Computed values

- orthorhombic ZrTa (space group Cmmm): EAM (force field) mean atomic volume 20.3 Å³/atom
- tetragonal Rb2Na2PBr (space group P4mm): DFT (LDA) mean atomic volume 29.9 Å³/atom
- cubic NiFe (space group Pm-3m), at a pressure of 7.5 GPa: MACE-MPA-0 (machine-learned potential) mean atomic volume 11.3 Å³/atom; vs expt.: NiFe (P4/mmm) at ambient pressure: volume 11.49 Å³/atom (diffraction)
- tetragonal TiTaNbRu9 (space group P4mm): DFT-r2SCAN mean atomic volume 14.4 Å³/atom
- CuPt-ordered Ga2PAs: GFN1-xTB (tight binding) mean atomic volume 23.2 Å³/atom
- orthorhombic Co2PtAl (space group Pmmm), (100) in-plane biaxial strain of +0.8%: EAM (force field) mean atomic volume 13.3 Å³/atom
- tetragonal barium titanate: DFT-PBE mean atomic volume 13.4 Å³/atom; vs expt.: volume 12.86 Å³/atom (diffraction)
- tetragonal YSc2InN4 (space group I-4m2), (001) in-plane biaxial strain of +0.75%: DFT-r2SCAN mean atomic volume 12.7 Å³/atom
- monoclinic Hf3Zr2N5 (space group C2/m), -1% strain applied along the [100] axis: PET-MAD-S 1.6 (machine-learned potential) mean atomic volume 11.8 Å³/atom
- rhombohedral MgZnO2 (space group R-3m), (0001) in-plane biaxial strain of +2%: DFT-PBE mean atomic volume 10.2 Å³/atom
- CaBe2Ge2-type SrPt2As2, (001) in-plane biaxial strain of +1.5%: DFT-PBEsol mean atomic volume 19.8 Å³/atom
- cubic mercury(I) oxide (Hg2O) (space group Pn-3m): DFT-r2SCAN mean atomic volume 23.1 Å³/atom
- orthorhombic TmTb2Co3Al8 (space group Immm): DFT-PBE mean atomic volume 17.7 Å³/atom
- rhombohedral ErLiH2F2 (space group R3m), at a pressure of 8 GPa: DFT-PBEsol mean atomic volume 10.1 Å³/atom
- trigonal MgZn3O4 (space group P3m1): MACE-MPA-0 (machine-learned potential) mean atomic volume 12.3 Å³/atom
- hexagonal gallium(II) sulfide (GaS) (space group P-6m2): DFT (LDA) mean atomic volume 20.7 Å³/atom; vs expt.: GaS (P63/mmc): volume 21.57 Å³/atom (diffraction)
- hexagonal HfZr5N6 (space group P-6m2), (10-10) in-plane biaxial strain of +2%: DFT-PBEsol mean atomic volume 12.1 Å³/atom
- brookite titanium dioxide: rigid-ion Morse (force field) mean atomic volume 10.8 Å³/atom; vs expt.: volume 10.72 Å³/atom (diffraction)
- cubic NaBaHfBiO6 (space group F-43m), -2.25% strain applied along the [110] axis: DFT-r2SCAN mean atomic volume 14.1 Å³/atom
- antifluorite lithium telluride: DFT-PBE mean atomic volume 23.1 Å³/atom; vs expt.: volume 22.93 Å³/atom (diffraction)
- orthorhombic MgCo3Ni3Sn6 (space group Cmm2), (001) in-plane biaxial strain of +0.8%: PET-OMat-S (machine-learned potential) mean atomic volume 16.7 Å³/atom
- orthorhombic HfTi3O8 (space group Cmmm), (001) in-plane biaxial strain of -1%: GFN1-xTB (tight binding) mean atomic volume 9.5 Å³/atom
- WTi2VS8 (space group Cmm2), +3.6% biaxial strain in the (001) plane: PET-MAD-S 1.6 (machine-learned potential) mean atomic volume 19.5 Å³/atom
- rhombohedral InGaN2 (space group R3m): GFN1-xTB (tight binding) mean atomic volume 14.9 Å³/atom
- tetragonal Ca2ZrSnO6 (space group I4/m): DFT-PBEsol mean atomic volume 12.7 Å³/atom
- CdZn3O4 (space group P4/mmm): DFT-r2SCAN mean atomic volume 10.7 Å³/atom
- cubic Na3CaBiSe4 (space group P-43m): DFT-PBEsol mean atomic volume 31.4 Å³/atom
- tetragonal scandium niobate (ScNbO4) (space group P-4m2): DFT-PBE mean atomic volume 10.8 Å³/atom
- In3GaN4 (space group Pc): DFT (LDA) mean atomic volume 14.2 Å³/atom
- orthorhombic Pb8S2Se3Te3 (space group Pmm2): DFT (LDA) mean atomic volume 28.7 Å³/atom
- cubic NaLaTiTaO6 (space group F-43m): CHGNet 0.3.0 (machine-learned potential) mean atomic volume 12.5 Å³/atom
- tetragonal LaRu2P2 (space group I4/mmm), (110) in-plane biaxial strain of -2.4%: CHGNet 0.3.0 (machine-learned potential) mean atomic volume 17.5 Å³/atom